DFT results

trigonal Bi2MnCrYb (P3m1, trigonal), +2% biaxial strain in the (0001) plane by PBE -> mean atomic volume 27 Å^3/atom
rock salt NaBr by PBE+D3(BJ) -> calculated electronic band gap 4.3 eV [observed: optical gap = 6.7 eV (lowest absorption peak)]
orthorhombic AlIn2Sb3 (Imm2, orthorhombic) by PET-OMat-S (machine-learned potential) -> mean atomic volume 34 Å^3/atom
rhombohedral ZnMgGe2O6 (R3, rhombohedral), +2.4% uniaxial strain along [11-20], other dimensions held by PBEsol -> calculated electronic band gap 2.7 eV